DFT results

1. SnHgCuAgS4 (#82): r2SCAN meta-GGA (remark: doubtful) c-axis lattice thermal conductivity at 300 K 0.885 W/m-K
2. Mg2NBr (#166): DFT (PBEsol) (remark: doubtful: two programs disagree under PBEsol) c-axis lattice thermal conductivity at 300 K 4.149 W/m-K
3. 1T-HfS2 (#164): rVV10 (remark: doubtful) c-axis lattice thermal conductivity at 300 K 3.060 W/m-K
4. Al2GaInSb4 (#115): DFT (PBEsol) (remark: doubtful) c-axis lattice thermal conductivity at 300 K 12.66 W/m-K
5. Cd2SCl2 (#164): r²SCAN+D3(BJ) (remark: doubtful) c-axis lattice thermal conductivity at 300 K 0.920 W/m-K
6. Al7P2Sb5 (#160): DFT (PBEsol) (remark: doubtful) c-axis lattice thermal conductivity at 300 K 15.27 W/m-K
7. Al2B3N5 (R3m): DFT (PBEsol) (remark: doubtful) c-axis lattice thermal conductivity at 300 K 42.09 W/m-K
8. 2H-WSe2 (P63/mmc): rVV10 (remark: doubtful) c-axis lattice thermal conductivity at 300 K 2.817 W/m-K; vs observed: thermal conductivity = 2.45 W/(m K) (along c, 295 K, time-domain thermoreflectance)
9. 2H-MoTe2 (P63/mmc), +2% uniaxial strain along [0001]: rVV10 (remark: doubtful) c-axis lattice thermal conductivity at 300 K 1.527 W/m-K; vs observed: unstrained MoTe2 (P63/mmc): thermal conductivity = 2.5 W/(m K) (single crystal, along c, 300 K, TDTR)
10. InS (P-6m2): r²SCAN+D3(BJ) (remark: doubtful) c-axis lattice thermal conductivity at 300 K 1.631 W/m-K
11. GaS (R-3m): r²SCAN+D3(BJ) (remark: doubtful: two programs disagree under rev-vdW-DF2) c-axis lattice thermal conductivity at 300 K 2.362 W/m-K; vs observed: GaS (P63/mmc): thermal conductivity = 10 W/(m K) (single crystal, in the basal plane, 295 K, steady-state heat flow)
12. Cd3HgSe3Te (P3m1): DFT (PBEsol) (remark: doubtful) c-axis lattice thermal conductivity at 300 K 1.139 W/m-K
13. ZnMgO2 (#123), under uniaxial strain of +3% in the [110] direction: DFT (PBEsol) (remark: doubtful: two programs disagree under PBEsol) c-axis lattice thermal conductivity at 300 K 12.21 W/m-K
14. ZnBe4Se5 (#160): r2SCAN meta-GGA (remark: doubtful) c-axis lattice thermal conductivity at 300 K 15.40 W/m-K
15. rhombohedral perovskite AlBiO3: r2SCAN meta-GGA (remark: doubtful: two programs disagree under PBEsol) c-axis lattice thermal conductivity at 300 K 5.170 W/m-K
16. tetragonal perovskite TiPbO3, (110) in-plane biaxial strain of +2%: DFT (PBEsol) (remark: doubtful: two programs disagree under PBEsol) c-axis lattice thermal conductivity at 300 K 3.093 W/m-K; vs observed: unstrained TiPbO3 (P4mm): thermal conductivity = 2 W/(m K) (single crystal)